Simulation summary

According to DFT-r2SCAN, Li6GaSi (R3m) has a formation energy of -0.22 eV per atom.
According to the learned potential PET-OMat (on structures that it relaxed and DFT didn't), tetragonal UIr2Be2 (I4/mmm) (ion: Cu, by: interstitial) has a migration barrier for interstitial Cu, by a learned potential of 0.47 eV.
According to r²SCAN+rVV10, trigonal KPt2ScTe6 (P-31m) has a formation energy of -0.72 eV per atom.
At the DFT-HSE06 level, tetragonal Rb2LiFeF6 (P4/mmm) shows a largest atomic moment of 4.05 μB, a magnetisation of 0.00 T and a lead of parallel spins over the best other order of -89 meV per magnetic atom.
According to DFT-r2SCAN, hexagonal TiNiGe (P63/mmc) has a bulk modulus of 167 GPa.
Measurements on NaMnO2 (β, Pmmn) find a density of 4.2 g/cm³. According to DFT-PBE, O'3-sodium manganese(III) oxide has a density of 4.23 g/cm³, an energy above competing phases of 54 meV/atom, a cohesive energy of 4.48 eV/atom and a states at Fermi level of 0.05 per eV per atom.
At the PBE, from the elastic constants level, MgZn2-type CrBe2 shows a longitudinal sound speed of a polycrystal of 9.10 km/s, a shear sound speed of a polycrystal of 6.24 km/s and a Debye temperature from the elastic constants of 970 K.
Experiment gives Cr2O3 (eskolaite, R-3c) a density of 5.22 g/cm³. According to r²SCAN+U, monoclinic chromium sesquioxide (Cr2O3) (C2/c) has a density of 4.99 g/cm³ and an energy above competing phases of 120 meV/atom.
At the r²SCAN+D4 level, cubic phosphoric anhydride (P4O10) (I-43m) shows a net magnetic moment of 0.00 μB per atom.
According to DFT-r2SCAN, rhombohedral Mo3S4 (R-3) (NM calculation) has a bulk modulus of 71 GPa.
According to DFT-r2SCAN, orthorhombic Gd6PdZn3 (Immm) has a largest atomic moment of 7.58 μB, a magnetisation of 2.24 T, a size of the spin polarisation at Fermi level of 17 % and a lead of parallel spins over the best other order of 18 meV per magnetic atom.
Experiment gives NaSbO3 (R-3) a volume of 12.92 Å³/atom (diffraction). According to the RPA on the volume (on PBEsol's orbitals), ilmenite sodium metaantimonate (R-3) has a volume by the RPA of 12.98 Å³ per atom.